Computed values

r²SCAN+D3(BJ)-ATM gives Hf$_{2}$Zr$_{2}$S$_{5}$Te$_{3}$ in No. 6 a mean atomic volume of 26.4 Å³ per atom.
HISS gives Ga$_{4}$AlAsSb$_{4}$ in No. 160 a mean atomic volume of 27.3 Å³ per atom.
BLYP gives rhombohedral KNbO$_{3}$ a mean atomic volume of 13.9 Å³ per atom. In the lab, KNbO3 (P4mm) shows a volume of 12.98 Å³/atom (diffraction).
PET-OMAD-S+D3(BJ) (machine-learned potential) gives LaTeO in No. 139 a mean atomic volume of 23.8 Å³ per atom.
GGA-PBEsol gives SnSi7 in P3m1 a mean atomic volume of 21.6 Å³ per atom.
HSE predicts that Ni$_{5}$Al in No. 65 (-4.5% uniaxial strain along [001]) (remark: doubtful) has a mean atomic volume of 11.1 Å³ per atom.
LDA gives ZrIr2In in Fm-3m a mean atomic volume of 16.7 Å³ per atom.
PET-MAD-S 1.6 (machine-learned potential) predicts that Cd$_{3}$S$_{2}$Se in No. 186 has a mean atomic volume of 26.4 Å³ per atom.